We ran PBEsol on tetragonal K1 Na1 Te1 (space group P4/nmm) and found that its G$_H$ is 9.92 GPa, its Young's modulus E in the Hill approximation is 25.20 GPa, its elastic stiffness coefficient c$_{11}$ is 33.71 GPa, its elastic stiffness coefficient c$_{12}$ is 6.54 GPa and its elastic stiffness coefficient c$_{13}$ is 13.42 GPa.
When B3 BeS is calculated with GW (G0W0 from PBE), the calculated band gap E$_g$ is 4.4 eV. Experimentally, BeS (F-43m) has a band gap of 5.5 eV.
We ran r2SCAN on B2 MgAg and found that its density of states within about 0.2 eV of the Fermi energy is 0.269 states/eV per atom, its average electron speed at the Fermi level is 13.26 10⁵ m/s, its ħω_p (directional average) is 8.615 eV and its direction-averaged ρλ is 9.291 10⁻¹⁶ Ω m².
When smithsonite (ZnCO$_3$) (at 5 GPa) is calculated with PBEsol, the elastic stiffness coefficient c$_{33}$ is 178.3 GPa, the elastic stiffness coefficient c$_{44}$ is 51.81 GPa, the ν$_H$ is 0.325, the isotropic aggregate V$_P$ is 7.185 km/s, the v$_t$ (polycrystal) is 3.663 km/s and the Debye temperature (elastic) is 587.5 K.
When tetragonal Ag1 Al2 Ti1 (space group P4/mmm) is calculated with r2SCAN, the frequency of the lowest Γ-point optical mode (negative values denote imaginary frequencies) is 150.0 cm^-1.
We ran r2SCAN on LiPdAl2 (space group Fm-3m) and found that its density of states within about 0.2 eV of the Fermi energy is 0.214 states/eV per atom and its average electron speed at the Fermi level is 11.25 10⁵ m/s.
When rhombohedral Mo1 N1 Ti1 (space group R3m) is calculated with PET-OMat-S (machine-learned potential), the formation energy per atom is -0.8 eV per atom.
When orthorhombic Al3 N1 P2 (space group Imm2) is calculated with PBEsol, the cell volume per atom is 16 A^3/atom.
We ran PBEsol on rocksalt PbTe and found that its cell length a is 6.442 Å, its mass density is 8.317 g/cm3, its average distance from each atom to its closest neighbor is 3.221 Å, its shortest Pb–X distance (X in the first shell) is 3.221 Å and its longest Pb bond length in the first coordination shell is 3.221 Å. In the lab, PbTe (Fm-3m) shows a = 6.461 Å (single crystal, undoped) and a density of 8.2 g/cm³ (altaite).
When rhombohedral P3 Sn1 (space group R$\bar{3}$m) is calculated with LDA, the formation energy per atom is 0.0 eV per atom.
We ran PBE on Sc2TiB6 (space group R-3m) and found that its formation energy per atom is -0.9 eV per atom.
We ran PBEsol on tetragonal Ga3 In1 Sb4 (space group P$\bar{4}$m2) and found that its G$_H$ is 25.86 GPa, its Young's modulus E in the Hill approximation is 65.95 GPa, its elastic stiffness coefficient c$_{11}$ is 86.27 GPa, its elastic stiffness coefficient c$_{12}$ is 23.50 GPa, its elastic stiffness coefficient c$_{13}$ is 36.55 GPa and its elastic stiffness coefficient c$_{33}$ is 74.15 GPa.
When CsHgF3 (space group Pm-3m) (on the lattice of CsCdF3) is calculated with revPBE, the electron band mass is 0.33 m_e.
We ran r2SCAN on hexagonal C2 Ta1 Zr1 (space group P$\bar{6}$m2) and found that its formation energy per atom is -0.3 eV per atom.
When MgCd2Te3 (space group P3m1) is calculated with PET-OMAD-S (machine-learned potential) (remark: without LO-TO splitting), the highest optical phonon frequency at Γ is 251 cm^-1.
When antifluorite Li2S (space group Fm-3m) (at 5 GPa) is calculated with PBE (remark: without LO-TO splitting), the highest optical phonon frequency at Γ is 422 cm^-1. In the lab, Li2S (Fm-3m) at ambient pressure shows a highest zone-centre phonon of 373 cm⁻¹ (powder, Raman spectroscopy).
When Cu (space group Fm-3m) (+1% uniaxial strain along [111]) is calculated with PBE+D3, the density of states within about 0.2 eV of the Fermi energy is 0.294 states/eV per atom, the average electron speed at the Fermi level is 11.05 10⁵ m/s, the ħω_p (directional average) is 9.123 eV, the unscreened plasma energy in the basal plane is 9.133 eV, the intraband plasma energy for polarisation parallel to the c axis is 9.104 eV and the direction-averaged ρλ is 6.566 10⁻¹⁶ Ω m². As measured, unstrained Cu (Fm-3m) has a plasma energy of 9 eV (approximate, Drude plasma energy) and a plasma energy of 8.76 eV (Drude fit to optical data).
When cristobalite-like BPO$_4$ is calculated with PBEsol, the G$_H$ is 59.66 GPa, the Young's modulus E in the Hill approximation is 132.5 GPa, the elastic stiffness coefficient c$_{11}$ is 144.4 GPa, the elastic stiffness coefficient c$_{12}$ is -37.96 GPa and the elastic stiffness coefficient c$_{13}$ is 43.68 GPa.
We ran PBEsol on zincblende GaAs (at 4 GPa) and found that its cell length a is 5.567 Å, its mass density is 5.570 g/cm3, its average distance from each atom to its closest neighbor is 2.410 Å, its shortest Ga–X distance (X in the first shell) is 2.410 Å, its longest Ga bond length in the first coordination shell is 2.410 Å and its relative volume change is -5.076 %. Experimentally, GaAs (F-43m) at ambient pressure has a density of 5.3 g/cm³ (298 K). Experimentally, GaAs (cubic zinc blende, F-43m) at ambient pressure has a = 5.653 Å (XRD peak at bulk reference position).
When hexagonal Li1 Nb1 O2 (space group P6$_3$/mmc) (at 16 GPa) is calculated with vdW-DF-cx, the cell volume per atom is 9 A^3/atom. When Li1 Nb1 O2 (P63/mmc) at ambient pressure is measured, the volume is 9.66 Å³/atom (diffraction).
When Pb2SnS2Se (space group I4/mmm) (+0.75% biaxial strain in the (001) plane) is calculated with PBEsol, the out-of-plane strain normal to (001) is -0.148 %.
When rhombohedral B1 Ga1 P2 (space group R3m) (uniaxially strained by +3% along [11$\bar{2}$0]) is calculated with PBEsol, the cell volume per atom is 16 A^3/atom.
When tetragonal Al1 B2 N3 (space group I$\bar{4}$m2) ((100) biaxial strain, ε$_∥$ = +1%, ε$_⊥$ = 0) is calculated with GLLB-SC, the electron band mass is 0.46 m_e.
We ran PBEsol on fcc Au and found that its bulk modulus is 175 GPa. In experiments on it, the bulk modulus is 180 GPa (fcc).
We ran PBEsol on monoclinic ZrO2 (space group P21/c) (remark: doubtful) and found that its directionally averaged hole effective mass (harmonic mean) is 2.684 m_e.
We ran PBE0@PBE on rhombohedral Ag1 N1 O3 (space group R$\bar{3}$c) and found that its calculated direct gap E$_g$,dir is 4.326 eV.
We ran PBEsol on trigonal C1 Si1 (space group P3m1) (at 5 GPa) and found that its electron band mass is 0.34 m_e. When C1 Si1 (6H, P63mc) at ambient pressure is measured, the electron mass is 0.69 m_e.
We ran PBEsol on BN (space group F-43m) (-2% uniaxial strain along [110]) and found that its G$_H$ is 398.6 GPa, its Young's modulus E in the Hill approximation is 902.1 GPa, its energy difference ΔE with respect to the unstrained lattice is 6.976 meV atom⁻¹, its uniaxial tensile stress (negative in compression) is -19.19 GPa and its ν$_H$ is 0.132. Measurements on unstrained BN (cubic (c-BN), F-43m) find a shear modulus of 405 GPa. Measurements on unstrained BN (cubic, F-43m) find a Young's modulus of 850 GPa (ceramic, 298 K) and a Poisson's ratio of 0.12 (polycrystal, 298 K).
We ran r2SCAN on cubic Pb3 Sr1 (space group Pm$\bar{3}$m) (remark: doubtful) and found that its density of states within about 0.4 eV of the Fermi energy is 0.465 states/eV per atom.
We ran r2SCAN on fluorite-type CoSi$_2$ (space group Fm$\bar{3}$m) (uniaxially strained by -3% along [001]) and found that its density of states within about 0.2 eV of the Fermi energy is 0.320 states/eV per atom, its average electron speed at the Fermi level is 7.798 10⁵ m/s, its ħω_p (directional average) is 6.582 eV, its unscreened plasma energy in the basal plane is 6.691 eV, its intraband plasma energy for polarisation parallel to the c axis is 6.359 eV and its direction-averaged ρλ is 9.261 10⁻¹⁶ Ω m². In experiments on unstrained CoSi2 (Fm-3m), the plasma energy is 5.8 eV (optical).
When AlB2-type TiB2 (space group P6/mmm) (+2.4% uniaxial strain along [1-100]) is calculated with PBEsol, the cell length a is 3.071 Å, the c-axis length is 3.170 Å, the mass density is 4.516 g/cm3, the average distance from each atom to its closest neighbor is 1.955 Å, the shortest Ti–X distance (X in the first shell) is 2.361 Å and the longest Ti bond length in the first coordination shell is 2.388 Å. Experiment gives unstrained TiB2 (C32, P6/mmm) a = 3.04, c = 3.23 Å. Experiment gives unstrained TiB2 (hexagonal, P6/mmm) a density of 4520 kg/m³, or 4.52 g/cm³.
We ran PBEsol on hexagonal Ge1 Si1 (space group P$\bar{6}$m2) (+2.4% isotropic strain within the (0001) plane) and found that its G$_H$ is 52.90 GPa, its Young's modulus E in the Hill approximation is 125.8 GPa, its elastic stiffness coefficient c$_{11}$ is 143.4 GPa, its elastic stiffness coefficient c$_{12}$ is 30.19 GPa, its elastic stiffness coefficient c$_{13}$ is 21.49 GPa and its elastic stiffness coefficient c$_{33}$ is 173.7 GPa.